First-principles data

[DFT-PBE] trigonal AlGa2P2As (P3m1, No. 156) (remark: doubtful): static k value = 13
[r²SCAN+rVV10] orthorhombic HgBe3O4 (Amm2, No. 38) (remark: doubtful: it includes the strain energy of another functional's geometry): heat of formation = -2.0 eV/atom
[r²SCAN+rVV10] monoclinic WSnSe4 (P2/m, No. 10) (remark: doubtful: it includes the strain energy of another functional's geometry): heat of formation = -0.3 eV/atom
[vdW-DF-C09] orthorhombic TaOS (Cmmm, No. 65): near-Fermi-level density of states (DOS, window half-width ≈ 0.2 eV) = 0.487 states/eV per atom
[PW91] ZrSeTe, free-standing 2D crystal, -2% biaxial strain in its plane (remark: doubtful): WF = 5.0 eV
[DFT-PBE] CdBr2, free-standing 2D crystal, on the lattice of CdCl2: VBM depth below vacuum = 7.1 eV
[rev-vdW-DF2] trigonal ReMo2NbS8 (P3m1, No. 156), -3% biaxial strain in the (0001) plane: strain component in the direction normal to (0001) = 1.259 %
[GLLB-SC] trigonal PtSn2S5Se (P3m1, No. 156): orientationally averaged effective hole mass (harmonic average) = 1.528 m_e
[DFT-PBEsol] K2CuGaCl6 (Fm-3m): calculated band gap = 0.0 eV
[DFT (LDA)] hexagonal HgCaOS (P6_3mc, No. 186), +0.8% biaxial strain in the (0001) plane: average volume per atom = 19 A^3/atom
[MACE-MPA-0 (machine-learned potential)] tetragonal NiPtFeMn (P4mm, No. 99), -0.8% biaxial strain in the (110) plane: strain energy per atom = 1.532 meV atom⁻¹, avg. in-plane stress (+ = tension) = -2.337 GPa
[r²SCAN+rVV10] GePb4C5 (R3m): near-Fermi-level density of states (DOS, window half-width ≈ 0.2 eV) = 0.421 states/eV per atom
[PET-OMat-S (machine-learned potential)] hexagonal InB3N4 (P-6m2, No. 187): average volume per atom = 11 A^3/atom
[MACE-MPA-0+D3(BJ) (machine-learned potential)] monoclinic AlGaIn2As4 (Cm, No. 8), +4.5% shear strain between [100] and [010]: strain energy per atom = 2.775 meV atom⁻¹, shear stress component = 0.786 GPa
[Tersoff (force field)] Si9C (Imm2): average volume per atom = 18 A^3/atom
[BLYP] tetragonal CPb3 (P-4m2, No. 115): calculated band gap = 0.0 eV
[GFN1-xTB (tight binding)] TiO2-B, +1.6% biaxial strain in the (001) plane: average volume per atom = 11 A^3/atom [measured: unstrained TiO2 (P42/mnm): volume 10.38 Å³/atom (diffraction)]
[DFT-PBE] trigonal CuCo (P-3m1, No. 164): near-Fermi-level density of states (DOS, window half-width ≈ 0.4 eV) = 0.710 states/eV per atom, spin polarization around the Fermi energy = -51.33 %, max. atomic spin moment m_s = 1.616 Bohr magnetons, energy relative to the P63/mmc ordering = -79.73 meV atom⁻¹
[HSE06@PBE] trigonal Zn2SeTe (P3m1, No. 156): calculated band gap = 1.4 eV [measured: ZnSe0.5Te0.5 (alloy, F-43m): band gap 2.3 eV]
[DFT-PBE] cubic SnSi3Ge4 (P-43m, No. 215): heat of formation = 0.1 eV/atom
[DFT-PBEsol] diamond (C), -1% uniaxial strain along [110]: calculated lowest direct band-gap energy E_dir = 5.364 eV [measured: unstrained C (Fd-3m): smallest direct gap 7.3 eV (ultraviolet reflectance with Kramers-Kronig analysis)]
[DFT-PBE] hexagonal VSiC2 (P6_3mc, No. 186): lowest zone-center optical phonon frequency (negative if imaginary) = 103.1 cm-1
[rev-vdW-DF2] trigonal Hf3S4Se2 (P-3m1, No. 164), -1% biaxial strain in the (0001) plane (remark: without LO-TO splitting): highest phonon wavenumber at q = 0 (without LO–TO splitting) = 330 cm-1
[RPBE] cubic TlLiNa2F6 (Fm-3m, No. 225): calculated band gap = 3.6 eV